Calculated properties

| Compound | Space group | Case | Theory | Remark | Highest optical phonon frequency at Γ [1/cm] | observed |
|---|---|---|---|---|---|---|
| CuAsSe | P-3m1, No. 164 | - | PBEsol | without LO-TO splitting | 263 | - |
| Cd2PdCuP2 | P-6m2, No. 187 | - | PBEsol | without LO-TO splitting | 357 | - |
| Nb2TaIr | P42/mmc | - | PBEsol | without LO-TO splitting | 303 | - |
| La2PdIrMg4 | Amm2, No. 38 | using the La2PdIrIn4 cell parameters | PBEsol | without LO-TO splitting | 279 | - |
| CdSc3N | Pm-3m, No. 221 | - | optB88-vdW | without LO-TO splitting | 431 | - |
| chalcopyrite ZnSnAs2 | I-42d, No. 122 | uniaxially strained by -2.4% along [001], zero transverse strain | PET-OMat-S+D3(BJ) (machine-learned potential) | without LO-TO splitting | 251 | - |
| Cs3SO4H | P-43m, No. 215 | - | r2SCAN | without LO-TO splitting | 1076 | - |
| ScSbNi2O6 | R3, No. 146 | - | r2SCAN | not the ground state; without LO-TO splitting | 704 | highest zone-centre phonon = 723 cm⁻¹ (polycrystal, unpolarised Raman) |
| Cu3AsSe4 | P-43m, No. 215 | - | PET-OMat-S (machine-learned potential) | without LO-TO splitting | 202 | - |
| zincblende BeSe | F-43m, No. 216 | (001) plane strained biaxially by -0.5% | PBEsol | without LO-TO splitting | 513 | BeSe (F-43m): highest zone-centre phonon = 501 cm⁻¹ (film, Raman scattering) |
| PbGe7 | P-4m2, No. 115 | - | PBEsol | without LO-TO splitting | 264 | - |
| AsNS2F6 | C2/m, No. 12 | - | HSE06+D3(BJ) | without LO-TO splitting | 1574 | - |
| Nb3Te4 | P6_3/m, No. 176 | - | PBEsol | without LO-TO splitting | 247 | - |
| In3GaP3As | Cm | +1.2% biaxial strain in the (001) plane | HSE06 | without LO-TO splitting | 344 | - |
| YScSe2 | R-3m, No. 166 | - | PET-MAD-S 1.6 (machine-learned potential) | without LO-TO splitting | 230 | - |
| NbMoPd | P4/nmm, No. 129 | (001) biaxial strain, ε_∥ = +2%, ε_⊥ = 0 | r2SCAN | without LO-TO splitting | 251 | - |
| In3TaS4 | I-43m | - | LDA | without LO-TO splitting | 425 | - |
| rock-salt AlP | Fm-3m | - | r2SCAN | without LO-TO splitting | 223 | AlP (F-43m): zone-centre TO phonon = 54.6 meV (300 K) |
| ordered Mo0.25W0.75N | Amm2, No. 38 | - | PET-OMAD-S (machine-learned potential) | without LO-TO splitting | 533 | - |
| CaMg2H6 | P4/mmm, No. 123 | - | r2SCAN | without LO-TO splitting | 1773 | - |
| CaZn2Al2Se6 | P1, No. 1 | - | PBEsol | without LO-TO splitting | 374 | - |
| Ti2YS | R3m, No. 160 | using the Ti2InS cell parameters | r2SCAN | without LO-TO splitting | 461 | - |
| Zn3Te2Se | Immm, No. 71 | - | vdW-DF2 | without LO-TO splitting | 102 | - |
| HfSnO4 | Cmmm, No. 65 | - | PBEsol | without LO-TO splitting | 762 | - |
| ordered PbSe0.25Te0.75 | Cmmm, No. 65 | - | PET-MAD-S 1.6 (machine-learned potential) | without LO-TO splitting | 111 | - |
| CaLaRh2 | Fm-3m, No. 225 | - | HSE06 | without LO-TO splitting | 208 | - |
| Ag4Pd4Ge | I4/mmm | - | MACE-MPA-0 (machine-learned potential) | without LO-TO splitting | 168 | - |
| MgGa2GeN4 | Pmm2 | - | r2SCAN | without LO-TO splitting | 776 | - |
| Cu3Ag | I4/mmm, No. 139 | - | PBEsol | without LO-TO splitting | 232 | - |
| TiMoSi2C4 | P3m1, No. 156 | at 12 GPa | r2SCAN | without LO-TO splitting | 832 | - |
| TiNiGe | Pnma, No. 62 | - | PBEsol | without LO-TO splitting | 318 | - |
| Ni7Cu | Fm-3m, No. 225 | using the Ni7Ag cell parameters | r2SCAN | without LO-TO splitting | 260 | - |